DFT results

formula, space group, case, functional, remark, result, experimental value
BaMgY₂O₅, "Immm, #71", -, GGA-PBEsol, -, volume 13.5 Å^3/atom, -
SrCoRuGe2, I-4m2, -, r2SCAN meta-GGA, -, DOS within ~0.4 eV of E_F 0.497 states/eV per atom, -
Y₂PtSi, "P2₁/m, #11", -, GGA-PBEsol, -, volume 21.8 Å^3/atom, -
V₃Ru(110) surface, "Fm3̄m, #225", 8.4 Å slab, r2SCAN+SOC, -, DOS within ~0.2 eV of E_F 1.001 states/eV per atom, -
Fe4Co, P-3m1, "(10-10) surface, 4.2 Å film", MEAM (force field), -, surface energy γ 2.15 J/m2, -
vacancy-ordered double perovskite Rb₂SnCl₆, -, -, HISS, -, volume 29.9 Å^3/atom, volume 28.94 Å³/atom (diffraction)
RuIr5Ga4, P4/mmm, -, GGA-PBEsol, -, volume 13.8 Å^3/atom, -
LuSn2, -, "(001) film, about 8 Å thick", r2SCAN+SOC, -, DOS within ~0.2 eV of E_F 0.474 states/eV per atom, -
Y₄AlSe₂, "Cmcm, #63", -, WC, -, calculated bandgap energy 0.00 eV, -
AgTlO2, R-3m, "(11-20) surface, 12.0 Å film", MS-PBEl, doubtful: it includes the strain energy of another functional's geometry, surface energy γ 0.39 J/m2, -
MgAg₂Cu, -, "(110) thin film, about 11 Å thick, with cadmium in place of the outermost silver", r2SCAN meta-GGA, doubtful, electron work function 4.22 eV, -
LiAlP₂S₆, "C2/c, #15", "free-standing 2D crystal, 2 ML", rev-vdW-DF2, -, cleavage energy 0.27 J/m2, -
LaNiSiN, "P4/nmm, #129", -, SevenNet-l3i5 (machine-learned potential), -, lowest optical-branch frequency at the BZ center (negative for an imaginary mode) 70.82 cm-1, -
Li₃CeBi₂(101̄0) surface, "P3̄m1, #164", 12.1 Å slab, MACE-MPA-0 (machine-learned potential), -, surface energy γ 0.72 J/m2, -
RuCuO₄, -, "(010) thin film, ~9 Å slab cut parallel to {100} of the tetragonal parent structure, with S occupying the outermost O sites", DFT-LDA, -, electron work function 6.11 eV, -
InGa₂Al₃P₆, "C2, #5", -, PET-OMAD-S (machine-learned potential), -, Debye temperature (elastic) 408.8 K, -
Mg₄NiO₅(100) surface, "C2/m, #12", 4.3 Å slab, PBEsol+SOC, -, largest local magnetic moment (spin contribution) 0.859 μB; largest orbital moment magnitude on any atom 0.082 μB, -
inverse spinel Co₂TiO₄, "Imma, #74", "Ti_{Co}⁰ (4-fold site), supercell size: 28 atoms", r2SCAN+rVV10, not the ground state, cell spin magnetic moment 19 μB; largest local magnetic moment (spin contribution) 2.541 μB, -
Sc2C, P-3m1, "Ag substituting for Sc, 5.56% Ag", r2SCAN meta-GGA, -, DOS within ~0.4 eV of E_F 0.636 states/eV per atom, -
Ba₂HfS₂Se₂(100) surface, "I4/mmm, #139", 9.8 Å slab, HSE06 hybrid DFT, -, electron affinity (EA) 2.94 eV, -
NbAu₂(112̄0) surface, "P6/mmm, #191", 9.2 Å slab, HSE06 hybrid DFT, -, DOS within ~0.2 eV of E_F 0.753 states/eV per atom, -
wurtzite ZnO, P63mc, "Au substituting for Zn, 1 in 18", r2SCAN meta-GGA, -, "unit cell dimension a 3.241 angstrom; unit-cell parameter c 5.276 angstrom; ⟨d_NN⟩ (dopant site, 4-fold coordination) 2.245 angstrom; volume change per atom 1.583 %", -
Ge₁₃C, "I4̄m2, #119", "Ga_{Ge} (site 4 of 7), 1 in every 26 substituted", r2SCAN meta-GGA, -, ΔE_sub 0.12 eV, -
Ba₃Sc₂WO₉, "P3̄m1, #164", -, r2SCAN+D3(BJ)-ATM, -, calculated widest band gap in the vicinity of the Fermi level 2.894 eV; calculated energy separation between the highest filled and lowest empty states 2.894 eV, -
CuAl₇, "P1, #1", "Cu_{Al}⁰ (next to 12 Al), supercell size: 32 atoms", DFT-LDA, -, DOS within ~0.4 eV of E_F 0.339 states/eV per atom, -
MgCd₃Se₂Te₂, "Cmm2, #35", -, HSE06 hybrid DFT, -, calculated widest band gap in the vicinity of the Fermi level 1.709 eV; calculated energy separation between the highest filled and lowest empty states 1.709 eV, -
RhCu5, R32, -, GGA-PBEsol, -, DOS within ~0.2 eV of E_F 0.465 states/eV per atom; shear modulus (VRH average) 58.95 GPa; Young's modulus (Voigt–Reuss–Hill average) 159.8 GPa; stiffness matrix element C11 278.8 GPa; stiffness matrix element C12 163.0 GPa; stiffness matrix element C13 117.3 GPa, -
Mo₃Cr₄(110) surface, "I4/mmm, #139", 6.3 Å slab, r2SCAN meta-GGA, -, surface energy γ 3.12 J/m2, -
Zr₄MnRh₃, "P4/mmm, #123", "Hf_{Zr} (8-fold site), 1 in every 16 substituted", r2SCAN meta-GGA, -, DOS within ~0.4 eV of E_F 0.687 states/eV per atom, -
Cu4Pd2AuSn, Amm2, -, HSE06 hybrid DFT, -, DOS within ~0.4 eV of E_F 0.281 states/eV per atom; mixing energy relative to Cu₆AuSn and Pd₆AuSn in the P6̄m2 structure -93.86 meV per atom, -
VTe₂, "R3m, #160", "free-standing 2D crystal, 1 ML", DFT-LDA, -, valence band maximum below the vacuum level 5.27 eV, -
InGa₃Al₃N₇, "Cm, #8", -, GGA-PBEsol, -, calculated bandgap energy 1.74 eV, -